Computed values

wurtzite ZnTe (space group P63mc)
functional: Stillinger-Weber (force field)
second-order elastic constant C44: 18.48 GPa
Poisson's ratio from the Hill-averaged bulk and shear moduli: 0.327
vL (polycrystal): 3.719 km/s
transverse acoustic velocity vT in polycrystalline form: 1.887 km/s
elastic Debye temperature θD: 206.5 K
expt.: ZnTe (F-43m): Poisson's ratio 0.31, longitudinal speed of sound 3.8 km/s (298 K); ZnTe (phase not stated): Debye temperature 220 K (calorimetric, T to 0 limit, from fit to heat capacity data)

ordered Sn1.5Ge0.5C (space group #186)
functional: PET-OMat-S (machine-learned potential)
second-order elastic constant C44: 35.85 GPa
Poisson's ratio from the Hill-averaged bulk and shear moduli: 0.296
theoretical Vickers hardness (Hv, empirical model): 5.330 GPa
vL (polycrystal): 4.442 km/s
transverse acoustic velocity vT in polycrystalline form: 2.392 km/s
elastic Debye temperature θD: 291.4 K

Cd2STe (space group P3m1)
functional: PBEsol
remark: doubtful
second-order elastic constant C44: 11.51 GPa
Poisson's ratio from the Hill-averaged bulk and shear moduli: 0.376
vL (polycrystal): 3.476 km/s
transverse acoustic velocity vT in polycrystalline form: 1.548 km/s
elastic Debye temperature θD: 168.7 K

alpha-MgCl2 (space group R-3m)
functional: PET-OMat-S+D3(BJ) (machine-learned potential)
second-order elastic constant C44: 8.35 GPa
Poisson's ratio from the Hill-averaged bulk and shear moduli: 0.251

ordered W0.5Mo0.5Te2 (space group #187)
functional: PET-OMat-S+D3(BJ) (machine-learned potential)
second-order elastic constant C44: 25.97 GPa
Poisson's ratio from the Hill-averaged bulk and shear moduli: 0.229

GeHf2N4 (space group I-42d)
functional: PET-MAD-S 1.6 (machine-learned potential)
second-order elastic constant C44: 117.2 GPa
Poisson's ratio from the Hill-averaged bulk and shear moduli: 0.266
vL (polycrystal): 5.844 km/s
transverse acoustic velocity vT in polycrystalline form: 3.300 km/s
elastic Debye temperature θD: 470.1 K

wurtzite InN
functional: GFN1-xTB (tight binding)
second-order elastic constant C44: 22.87 GPa
Poisson's ratio from the Hill-averaged bulk and shear moduli: 0.335
theoretical Vickers hardness (Hv, empirical model): 4.315 GPa
vL (polycrystal): 4.326 km/s
transverse acoustic velocity vT in polycrystalline form: 2.157 km/s
elastic Debye temperature θD: 278.0 K
expt.: Vickers hardness 11.2 GPa, Debye temperature 660 K (calorimetric, fit over narrow temperature range, heat capacity Debye fit); InN (P63mc): C44 55 GPa (film, grazing-incidence inelastic x-ray scattering)

CaHf2W2S6 (space group P4/mmm)
functional: PET-OMAD-S (machine-learned potential)
second-order elastic constant C44: 35.05 GPa

NaPd2 (space group #194)
functional: PET-MAD-S 1.6 (machine-learned potential)
second-order elastic constant C44: 26.20 GPa
Poisson's ratio from the Hill-averaged bulk and shear moduli: 0.316
vL (polycrystal): 4.239 km/s
transverse acoustic velocity vT in polycrystalline form: 2.200 km/s
elastic Debye temperature θD: 281.0 K

Ga2TeSe (space group P-6m2)
functional: MACE-MPA-0+D3(BJ) (machine-learned potential)
second-order elastic constant C44: 13.38 GPa

SnZrBa2O6 (space group #123)
functional: rigid-ion Morse (force field)
second-order elastic constant C44: 89.47 GPa

Mn2PdCo3 (space group #156)
functional: MACE-MPA-0 (machine-learned potential)
second-order elastic constant C44: 66.02 GPa
Poisson's ratio from the Hill-averaged bulk and shear moduli: 0.238
vL (polycrystal): 4.944 km/s
transverse acoustic velocity vT in polycrystalline form: 2.900 km/s
elastic Debye temperature θD: 418.3 K

ordered GaP0.5As0.5 (space group #160), on the lattice of In2PAs
functional: PET-OMat-S+D3(BJ) (machine-learned potential)
second-order elastic constant C44: 30.92 GPa
Poisson's ratio from the Hill-averaged bulk and shear moduli: -0.038
vL (polycrystal): 4.085 km/s
transverse acoustic velocity vT in polycrystalline form: 2.941 km/s
elastic Debye temperature θD: 315.4 K

Tl3AgNa4 (space group #115)
functional: PET-OMAD-S (machine-learned potential)
second-order elastic constant C44: 19.68 GPa

InAg5AsO6 (space group #149)
functional: SevenNet-0 (machine-learned potential)
second-order elastic constant C44: 17.68 GPa

Ca2Sb (space group #139)
functional: PBEsol
second-order elastic constant C44: 24.26 GPa
Poisson's ratio from the Hill-averaged bulk and shear moduli: 0.205
vL (polycrystal): 4.476 km/s
transverse acoustic velocity vT in polycrystalline form: 2.726 km/s
elastic Debye temperature θD: 286.9 K

Al4AgNi2Ir (space group #123)
functional: PET-OMat-S (machine-learned potential)
second-order elastic constant C44: 85.96 GPa

Nb4Zr2C3 (space group #164)
functional: PET-OMat-S (machine-learned potential)
second-order elastic constant C44: 38.86 GPa
Poisson's ratio from the Hill-averaged bulk and shear moduli: 0.342
vL (polycrystal): 6.062 km/s
transverse acoustic velocity vT in polycrystalline form: 2.970 km/s
elastic Debye temperature θD: 401.2 K

ordered Sn0.1Si0.9 (space group #119), on the lattice of GeSi9
functional: PET-OMAD-S (machine-learned potential)
second-order elastic constant C44: 51.33 GPa

trigonal BaSi2 (space group #164)
functional: PET-OMat-S (machine-learned potential)
second-order elastic constant C44: 47.60 GPa
Poisson's ratio from the Hill-averaged bulk and shear moduli: 0.248
vL (polycrystal): 4.612 km/s
transverse acoustic velocity vT in polycrystalline form: 2.671 km/s
elastic Debye temperature θD: 298.8 K
expt.: BaSi2 (Pnma): longitudinal speed of sound 4.1 km/s (measured sound velocity), Debye temperature 260 K

ordered Mg2Sn0.25Si0.25Ge0.5 (space group #139)
functional: PET-OMat-S (machine-learned potential)
second-order elastic constant C44: 33.74 GPa

InScAlN3 (space group P3m1)
functional: PET-MAD-S 1.6 (machine-learned potential)
second-order elastic constant C44: 123.1 GPa
Poisson's ratio from the Hill-averaged bulk and shear moduli: 0.244
vL (polycrystal): 8.178 km/s
transverse acoustic velocity vT in polycrystalline form: 4.759 km/s
elastic Debye temperature θD: 713.5 K

CuCo (space group #141)
functional: MACE-MPA-0 (machine-learned potential)
second-order elastic constant C44: 105.2 GPa
Poisson's ratio from the Hill-averaged bulk and shear moduli: 0.305
vL (polycrystal): 5.367 km/s
transverse acoustic velocity vT in polycrystalline form: 2.842 km/s
elastic Debye temperature θD: 419.5 K

TiHf2CN2 (space group P-3m1)
functional: PET-OMat-S (machine-learned potential)
second-order elastic constant C44: 172.8 GPa
Poisson's ratio from the Hill-averaged bulk and shear moduli: 0.227
vL (polycrystal): 6.528 km/s
transverse acoustic velocity vT in polycrystalline form: 3.879 km/s
elastic Debye temperature θD: 569.6 K

wurtzite BeTe (space group P63mc)
functional: PBE
remark: doubtful
second-order elastic constant C44: 32.84 GPa
Poisson's ratio from the Hill-averaged bulk and shear moduli: 0.351
vL (polycrystal): 5.831 km/s
transverse acoustic velocity vT in polycrystalline form: 2.790 km/s
elastic Debye temperature θD: 330.9 K

Au (space group #225)
functional: PBE
second-order elastic constant C44: 40.60 GPa
Poisson's ratio from the Hill-averaged bulk and shear moduli: 0.433
vL (polycrystal): 3.041 km/s
transverse acoustic velocity vT in polycrystalline form: 1.042 km/s
elastic Debye temperature θD: 134.2 K
expt.: C44 42 GPa (fcc), Poisson's ratio 0.42 (fcc, as drawn), longitudinal speed of sound 3.24 km/s (polycrystal, 295 K), transverse speed of sound 1200 m/s (293 K, hard drawn), Debye temperature 165 K (low-temperature value)

InAgCu2 (space group #216)
functional: vdW-DF-C09
second-order elastic constant C44: 58.63 GPa
Poisson's ratio from the Hill-averaged bulk and shear moduli: 0.427

B3PAsSb (space group #156)
functional: PET-OMAD-S (machine-learned potential)
second-order elastic constant C44: 85.77 GPa
Poisson's ratio from the Hill-averaged bulk and shear moduli: 0.202
theoretical Vickers hardness (Hv, empirical model): 14.58 GPa
vL (polycrystal): 7.157 km/s
transverse acoustic velocity vT in polycrystalline form: 4.373 km/s
elastic Debye temperature θD: 592.9 K

PdCoNi2 (space group #123)
functional: EAM (force field)
second-order elastic constant C44: 83.62 GPa

ordered HgS0.5Se0.5 (space group #115)
functional: PBE
remark: doubtful
second-order elastic constant C44: 20.40 GPa
Poisson's ratio from the Hill-averaged bulk and shear moduli: 0.367
vL (polycrystal): 2.960 km/s
transverse acoustic velocity vT in polycrystalline form: 1.356 km/s
elastic Debye temperature θD: 148.3 K

Ir3Pt (space group Pm-3m), on the lattice of Ni3Pt
functional: PBEsol
second-order elastic constant C44: 495.8 GPa
Poisson's ratio from the Hill-averaged bulk and shear moduli: 0.310
vL (polycrystal): 7.184 km/s
transverse acoustic velocity vT in polycrystalline form: 3.772 km/s
elastic Debye temperature θD: 553.6 K

GaInNSb (space group #160)
functional: PET-OMat-S (machine-learned potential)
second-order elastic constant C44: 20.05 GPa